{"formula": "Y2Sc3N5", "sg": "C2/m, monoclinic", "xc": "TPSS", "remark": "doubtful: so small a gap may close between the k-points", "computed band-gap energy [eV]": 0.03}
{"formula": "(001) rock-salt VC surface", "sg": "Fm-3m, cubic", "case": "22.6-Å-thick slab", "xc": "WC", "computed band-gap energy [eV]": 0.00, "experimental value": "bulk VC (NaCl type, Fm-3m): band gap = 0 eV (a metal, no gap)"}
{"formula": "cubic perovskite PbSnO3", "sg": "Pm-3m, cubic", "xc": "PBEsol", "lattice constant a [Å]": 4.066}
{"formula": "HfSSe", "sg": "C2/m", "case": "sheet, 3 layers", "xc": "r²SCAN+D3(BJ)", "hole eff. mass (directional harmonic avg.) [m₀]": 0.227}
{"formula": "Ca2SnO4", "sg": "Pbam, orthorhombic", "xc": "rigid-ion Morse (force field)", "volume [Å³ per atom]": 13.2, "experimental value": "volume = 13.02 Å³/atom (diffraction)"}
{"formula": "WMoSe4", "sg": "P-6m2", "case": "N substituting for Se (next to 3 W), 1 in 16", "xc": "HSE06", "remark": "doubtful: the step to a band edge, which was taken from another method's bands, may not hold here", "computed E_LUMO − E_HOMO [eV]": 0.000}
{"formula": "RuCoSi4", "sg": "C2/m, monoclinic", "xc": "PBE", "remark": "doubtful: it includes the strain energy of another functional's geometry", "ΔH_f [eV/atom]": -0.34}
{"formula": "AlGaCl6", "sg": "C2, monoclinic", "xc": "PET-MAD-S 1.6+D3(BJ) (machine-learned potential)", "volume [Å³ per atom]": 22.4}
{"formula": "La3AlO6", "sg": "Cmc21, orthorhombic", "xc": "r2SCAN", "volume [Å³ per atom]": 15.5}
{"formula": "Ge2Sb2Te5", "sg": "Cm", "case": "(010) surface, 9.0 Å film", "xc": "MACE-MPA-0 (machine-learned potential)", "surface energy per unit area [J m⁻²]": 0.14}
{"formula": "In9Ga3Se6Te5S", "sg": "P31m, trigonal", "xc": "PBE+D3(BJ)", "density ρ [g/cm3]": 5.393, "mean nearest-neighbour distance [Å]": 2.661, "lattice constant a [Å]": 7.070, "c [Å]": 16.97, "average distance between S and its 3 nearest neighbours [Å]": 2.535, "average distance between Te and its 3 nearest neighbours [Å]": 2.817}
{"formula": "hausmannite (Mn3O4)", "xc": "PBE", "remark": "not the ground state", "lattice constant a [Å]": 5.819, "c [Å]": 9.613, "experimental value": "a = 8.14 Å (α, hausmannite, tetragonal, large F-centred cell, approximate, X-ray diffraction)"}
{"formula": "Ge3S5Se", "case": "sheet", "xc": "PBE", "remark": "doubtful", "electron affinity (EA) [eV]": 5.79}
{"formula": "Na2H6SeSO10", "sg": "P1", "xc": "PBEsol", "lattice constant a [Å]": 5.541, "unit-cell parameter b [Å]": 5.564, "c [Å]": 8.043}
{"formula": "(100) NaAlGe surface", "sg": "P4/nmm, tetragonal", "case": "10.5-Å-thick slab", "xc": "r2SCAN", "computed band-gap energy [eV]": 0.00}
{"formula": "(101) KFe2As2 surface", "sg": "I4/mmm, tetragonal", "case": "3.6-Å-thick slab", "xc": "PBEsol", "remark": "doubtful: it includes the strain energy of another functional's geometry", "surface energy per unit area [J m⁻²]": 1.03}
{"formula": "(10-10) wurtzite MgTe surface", "sg": "P63mc, hexagonal", "case": "4.0-Å-thick slab", "xc": "r2SCAN", "remark": "doubtful: it includes the strain energy of another functional's geometry", "surface energy per unit area [J m⁻²]": 0.30}
{"formula": "(10-10) hexagonal close-packed Zn surface", "case": "13.8-Å-thick slab", "xc": "PBE", "N(E) within ~0.4 eV of E_F [states/eV per atom]": 0.267}
{"formula": "3R-CaSi2", "sg": "R-3m", "case": "(11-20) surface, 9.5 Å film", "xc": "SevenNet-0 (machine-learned potential)", "surface energy per unit area [J m⁻²]": 0.78}
{"formula": "Al2PAs", "sg": "R-3m", "case": "(11-20) surface, 16.4 Å film", "xc": "PBE", "workfunction [eV]": 4.67}
{"formula": "HfZrGe2O8", "sg": "I-4", "xc": "PBE", "lattice constant a [Å]": 4.905, "c [Å]": 10.66}
{"formula": "Y2Sc3AlN6", "sg": "C2/m, monoclinic", "xc": "PBE", "G_VRH [GPa]": 120.6, "E_Hill [GPa]": 296.6}
{"formula": "(11-20) ZrWC2 surface", "sg": "P-6m2, hexagonal", "case": "4.6-Å-thick slab", "xc": "PBEsol", "mean nearest-neighbour distance [Å]": 2.077, "film thickness t from the outermost nuclear positions [Å]": 3.178, "shortest interatomic distance d_min [Å]": 1.980}
{"formula": "Bi3SbTe6", "sg": "Pm, monoclinic", "case": "nanosheet, 1-layer", "xc": "HSE06@PBE", "computed band-gap energy [eV]": 1.36}